Q: What does optB88-vdW give for NbV2C2 (R-3m)?
A: The mean density of states in a window of roughly ±0.2 eV centred on E_F is 0.534 states/eV per atom.

Q: What does DFT (r2SCAN) give for SrMg₂Li₆ (Immm)?
A: The mean density of states in a window of roughly ±0.2 eV centred on E_F is 0.569 states/eV per atom.

Task: estimate the DFT (LDA) result for W2GaC (R3m).
Answer: mean density of states in a window of roughly ±0.2 eV centred on E_F 0.608 states/eV per atom and average Fermi velocity 4.582 10⁵ m/s

Task: estimate the DFT-PBEsol result for MnNi₃S₄ (P4̄3m) (using the ZnNi₃S₄ cell parameters).
Answer: mean density of states in a window of roughly ±0.2 eV centred on E_F 0.572 states/eV per atom

Q: What does WC give for Heusler TiCo₂Al (uniaxial strain ∥ [001]: +3%, transverse dimensions constant)?
A: The mean density of states in a window of roughly ±0.2 eV centred on E_F is 0.480 states/eV per atom, the average Fermi velocity is 2.886 10⁵ m/s, the spin polarisation near the Fermi level is 66.67 % and the largest local spin magnetic moment μ_spin is 0.593 Bohr magnetons.
In experiments on unstrained TiCo2Al (Fm-3m), the ordered moment is 0.35 μB (for Co).

Task: estimate the DFT-PBEsol result for rhombohedral samarium oxide fluoride.
Answer: mean density of states in a window of roughly ±0.2 eV centred on E_F 2.122 states/eV per atom, spin polarisation near the Fermi level 100 % and largest local spin magnetic moment μ_spin 4.995 Bohr magnetons

Q: What does DFT (r2SCAN) give for RhCu₇ (P2/m)?
A: The mean density of states in a window of roughly ±0.2 eV centred on E_F is 0.475 states/eV per atom.

Task: estimate the vdW-DF result for TiAl3-type Pd3In (I4/mmm).
Answer: mean density of states in a window of roughly ±0.2 eV centred on E_F 0.386 states/eV per atom and average Fermi velocity 6.665 10⁵ m/s

Task: estimate the WC result for Pd3Cd (Pm-3m).
Answer: mean density of states in a window of roughly ±0.2 eV centred on E_F 0.938 states/eV per atom

Task: estimate the DFT (r2SCAN) result for VMnFeGa (F4̄3m) (remark: doubtful).
Answer: mean density of states in a window of roughly ±0.2 eV centred on E_F 0.739 states/eV per atom, average Fermi velocity 2.360 10⁵ m/s, spin polarisation near the Fermi level -25.68 %, isotropic shear modulus μ (Hill approximation) 38.38 GPa, E_VRH 104.1 GPa and C11 127.3 GPa

Task: estimate the DFT-PBEsol result for Rh₂Li₃ (R3̄m) (at 4 gigapascals).
Answer: mean density of states in a window of roughly ±0.2 eV centred on E_F 0.876 states/eV per atom

Q: What does hybrid DFT (HSE06) give for TiAlMo₅ (Fmm2)?
A: The mean density of states in a window of roughly ±0.2 eV centred on E_F is 0.528 states/eV per atom.

Q: What does DFT-PBEsol give for Sc5Co4Ga (P4/mmm) (+1.6% uniaxial strain along [100])?
A: The mean density of states in a window of roughly ±0.2 eV centred on E_F is 0.520 states/eV per atom, the spin polarisation near the Fermi level is 11.76 %, the largest local spin magnetic moment μ_spin is 0.378 Bohr magnetons, the elastic strain energy is 1.438 meV atom⁻¹ and the uniaxial tensile stress (negative in compression) is 2.056 GPa.

Q: What does revTPSS give for Ti₃NbMn₄ (Pmmm)?
A: The mean density of states in a window of roughly ±0.2 eV centred on E_F is 0.967 states/eV per atom.

Task: estimate the DFT-PBEsol result for Ti3Cu (Pm-3m) (on the lattice of Zr3Cu).
Answer: mean density of states in a window of roughly ±0.2 eV centred on E_F 2.052 states/eV per atom, average Fermi velocity 1.413 10⁵ m/s, spin polarisation near the Fermi level -4.63 % and largest local spin magnetic moment μ_spin 0.061 Bohr magnetons

Q: What does PBEsol+SOC give for MoCl₃ (molybdenum(III) chloride) (Pm3̄m) (remark: doubtful: a missing or small moment may come from starting with too little spin, or none)?
A: The mean density of states in a window of roughly ±0.2 eV centred on E_F is 1.217 states/eV per atom.

Task: estimate the DFT (r2SCAN) result for HfCo₈ (I4/mmm).
Answer: mean density of states in a window of roughly ±0.2 eV centred on E_F 0.770 states/eV per atom, spin polarisation near the Fermi level -72.24 % and largest local spin magnetic moment μ_spin 1.781 Bohr magnetons

Task: estimate the DFT-PBEsol result for Nb₂Co₂In (P4/mbm) ([100] axis strained uniaxially by -1.5%).
Answer: mean density of states in a window of roughly ±0.2 eV centred on E_F 0.711 states/eV per atom, elastic strain energy 2.005 meV atom⁻¹ and uniaxial tensile stress (negative in compression) -2.739 GPa

Task: estimate the WC result for Ni₂Co₃Ge (P3̄m1).
Answer: mean density of states in a window of roughly ±0.2 eV centred on E_F 1.433 states/eV per atom, spin polarisation near the Fermi level -62.64 % and largest local spin magnetic moment μ_spin 1.260 Bohr magnetons

Task: estimate the WC result for AgNiCuAl (Pmmm).
Answer: mean density of states in a window of roughly ±0.2 eV centred on E_F 0.421 states/eV per atom and average Fermi velocity 6.065 10⁵ m/s

Q: What does DFT (r2SCAN) give for Cu3InSe6 (Cmmm)?
A: The mean density of states in a window of roughly ±0.2 eV centred on E_F is 0.703 states/eV per atom.

Task: estimate the DFT (r2SCAN) result for Pd₇Sb (Fm3̄m).
Answer: mean density of states in a window of roughly ±0.2 eV centred on E_F 1.152 states/eV per atom

Q: What does hybrid DFT (HSE06) give for Pt₄NiAl₂Co₃ (Amm2)?
A: The mean density of states in a window of roughly ±0.2 eV centred on E_F is 0.202 states/eV per atom, the spin polarisation near the Fermi level is -6.60 % and the largest local spin magnetic moment μ_spin is 2.308 Bohr magnetons.

Task: estimate the DFT (r2SCAN) result for TaNbMn2Ni4 (P4/mmm) (+1% uniaxial strain along [001]).
Answer: mean density of states in a window of roughly ±0.2 eV centred on E_F 0.636 states/eV per atom, spin polarisation near the Fermi level -53.10 %, largest local spin magnetic moment μ_spin 3.021 Bohr magnetons, elastic strain energy 0.782 meV atom⁻¹ and uniaxial tensile stress (negative in compression) 2.116 GPa